Simulation summary

Experimentally, HfGeO4 (I41/a) has a volume of 10.34 Å³/atom (diffraction). DFT (PBE) gives HfGeO4 (space group Cmmm) a volume per atom of 11.2 Å³ per atom. WC gives Nb₄GeC₃ (space group P4̄3m) (remark: without LO-TO splitting) an ω_max(Γ) of 655 cm⁻¹. PBE+D3(BJ) predicts that Au5Ag6Sb3 (space group P3m1) (remark: doubtful) has a DOS within ~0.4 eV of E_F of 0.331 states/eV per atom. DFT (PBE) predicts that Bi₂TiWO₈ (space group C2) (-1.2% uniaxial strain along [010]) has a length of lattice vector a of 7.105 angstrom, a b lattice parameter of 11.31 angstrom, a cell length c of 5.046 angstrom, a density of 8.157 g/cc, an average nearest-neighbor distance of 1.950 angstrom and a shortest W–neighbor distance in the first coordination shell of 1.853 angstrom. Measurements on PaBr4 (I41/amd) find a volume of 30.98 Å³/atom (diffraction). MACE-MPA-0 (machine-learned potential) gives protactinium tetrabromide (PaBr₄) (space group I4₁/amd) a volume per atom of 32.6 Å³ per atom. PBEsol+D3(BJ) predicts that Mg₂ZnO₃ (space group P3̄m1) (-1.5% uniaxial strain along [0001]) has a lowest q = 0 optical phonon frequency ν_opt (minus sign if imaginary) of 153.9 cm⁻¹, an average high-frequency dielectric constant of 3.740, a mean long-wavelength refractive index of 1.934 and a refractive index difference n_e − n_o of -0.031. SevenNet-0 (machine-learned potential) predicts that SrAl2HfO6 (space group R32) has a volume per atom of 10.4 Å³ per atom. rigid-ion Morse (force field) predicts that BaCaSn₂O₆ (space group Fm3̄m) has a polycrystalline longitudinal elastic wave velocity v_l of 6.687 km/s, a transverse acoustic velocity v_T in polycrystalline form of 3.860 km/s and a θ_D^el of 535.5 K.